K4CaBr6 (R-3c) / r2SCAN+rVV10 shifted to the HSE06 gap / refractive index in the long-wavelength limit 1.68 / high-frequency dielectric constant ε∞ 2.81 / refractive index at a wavelength of 589 nm 1.70 / birefringence in the long-wavelength limit 0.003 / Δn at 589 nm 0.003 / Abbe coefficient 36
PdPtGe2 (P-3m1) / DFT-r2SCAN / lightness in the CIE L*a*b* color space 83 / a* -3 / CIELAB b* 3 / CIE 1976 a,b chroma 4
NpKF₆ (R-3m) / r2SCAN+U / magnetic moment 0.25 μ_B/atom
SnGaPd₆Ba₂ (C2/m) / DFT-r2SCAN / interband part of Im ε(ω) at a photon energy of 0.5 eV 39 / interband part of Im ε(ω) at a photon energy of 0.75 eV 30 / interband part of Im ε(ω) at a photon energy of 1 eV 21 / interband part of Im ε(ω) at a photon energy of 1.25 eV 19 / interband part of Im ε(ω) at a photon energy of 1.5 eV 18 / interband part of Im ε(ω) at a photon energy of 2 eV 18
TlBiCr2O8 (P-3) / DFT-r2SCAN / mn* parallel to the (001) plane 1.4 m_0 / electron effective mass along the c axis 2.2 m_0
BiLaSr₂O₆ (R-3) / r2SCAN shifted to the HSE06 gap / refractive index in the long-wavelength limit 1.98 / high-frequency dielectric constant ε∞ 3.92 / refractive index at a wavelength of 589 nm 2.03 / birefringence in the long-wavelength limit 0.031 / Δn at 589 nm 0.033 / Abbe coefficient 24
NbLiTe₃O₁₂ (P2) / DFT-r2SCAN / oxygen 2p occupation number per atom 4.9 / band center ε_2p − E_VBM of occupied O states -2.32 eV
Au₃Ge₂ (Cmcm) / DFT-r2SCAN / average volume per atom 19.0 Å^3/atom
inverse spinel nickel gallate (P4₁22) / r2SCAN+U / n-type DOS effective mass 0.29 m_0 / effective DOS Nc (T = 300 K) 3.9e+18 cm^-3 / gap to the next-higher conduction band in the same spin channel 1.57 eV / valence-band hole effective mass 4.7 m_0 / hole density-of-states effective mass 7.7 m_0 / hole effective density of states (Nv) at 300 K 5.4e+20 cm^-3
SbP₂O₆ (Cmcm) / DFT-r2SCAN / Sb 5s projected DOS at the Fermi level (states/eV per Sb atom) 0.063 / Sb 5p projected DOS at the Fermi level (states/eV per Sb atom) 0.28 / P 3p projected DOS at the Fermi level (states/eV per P atom) 0.004 / O 2p projected DOS at the Fermi level (states/eV per O atom) 0.011
CaFe6Ga6 (Immm) / DFT-r2SCAN / average Bader charge of Ca 1.30 e / average Bader charge of Fe -0.07 e / average Bader charge of Ga -0.15 e
Ca4HfN4 (P-1) / r2SCAN shifted to the HSE06 gap / index of refraction at 589 nm along a principal axis tilted 44° from a 2.42 / index of refraction at 589 nm along a principal axis tilted 47° from a 2.46 / refractive index at 589 nm at 45° to the c axis 2.48
TiPdZn (P-62m) / DFT-r2SCAN / mean Ti spin moment together with the spin it induces in its surroundings 0.67 μ_B
CaLa2Te3 (P-3m1) / r2SCAN+rVV10 / lightness in the CIE L*a*b* color space 46 / a* 6 / CIELAB b* -2 / CIE 1976 a,b chroma 7
PtNi (Pmmn) / DFT-r2SCAN / formation energy per atom -0.07 eV atom⁻¹ [observed: PtNi (P4/mmm): formation enthalpy = -0.096 eV/atom (298 K, calorimetry)]
Sr₂SnO₉P₂ (C2/c) / DFT-r2SCAN / ratio of bulk modulus to shear modulus 2.20 / longitudinal wave velocity 5.99 km/s / speed of sound (transverse waves) 3.19 km/s / vm 3.56 km/s / Debye temperature θD 455 K / minimum phonon thermal conductivity 1.3 W m-1 K-1
Y₃CSb (Cmmm) / DFT-r2SCAN / interband part of Im ε(ω) at a photon energy of 0.5 eV 23 / interband part of Im ε(ω) at a photon energy of 0.75 eV 21 / interband part of Im ε(ω) at a photon energy of 1 eV 16 / interband part of Im ε(ω) at a photon energy of 1.25 eV 12 / interband part of Im ε(ω) at a photon energy of 1.5 eV 12 / interband part of Im ε(ω) at a photon energy of 2 eV 10
AlNi₄U (F-43m) / DFT-r2SCAN / interband part of Im ε(ω) at a photon energy of 3 eV 19 / interband part of Im ε(ω) at a photon energy of 5 eV 12
ScMnCuSe₃ (P2₁/m) / DFT-r2SCAN / copper 3d occupation number per atom 9.7 / band center ε_3d − E_VBM of occupied Cu states -2.70 eV / manganese 3d occupation number per atom 5.3 / band center ε_3d − E_VBM of occupied Mn states -3.72 eV / scandium 3d occupation number per atom 1.7 / selenium 4p occupation number per atom 4.9
VCoMg₁₄O₁₆ (P4/mmm) / DFT-r2SCAN / critical temperature for antiferromagnetic order 66 K / magnetic ordering temperature in the mean-field approximation 195 K / Weiss temperature -184 K / spin wave (SW) bandwidth WSW 36 meV / speed of the fastest magnons 21 km/s / min. magnon speed 5.5 km/s
Mg₂YGe (P4/mmm) / DFT-r2SCAN / Y 4d projected DOS at the Fermi level (states/eV per Y atom) 0.73 / Ge 4s projected DOS at the Fermi level (states/eV per Ge atom) 0.016 / Ge 4p projected DOS at the Fermi level (states/eV per Ge atom) 0.15
AlHf₄C₂N (P6₃/mmc) / DFT-r2SCAN / formation energy per atom -1.16 eV atom⁻¹
LaKPo₂ (R-3m) / r2SCAN shifted to the HSE06 gap+SOC / calculated optical absorption onset relative to Eg 0.79 eV / energy at which direct absorption first reaches 10 per micrometre 2.13 eV / direct-transition absorption coefficient α(589 nm) 8.1 per μm / ideal solar cell efficiency for a 0.5 μm thick absorber with direct absorption only 11.9 %
CuHf₅Sb₃ (P6₃/mcm) / DFT-r2SCAN / volume-normalised absorption cross-section of a small spherical particle in water over 400–700 nm 14 μm²/μm³ / volume-normalised absorption cross-section of a small spherical particle in water over 700–1350 nm 5.5 μm²/μm³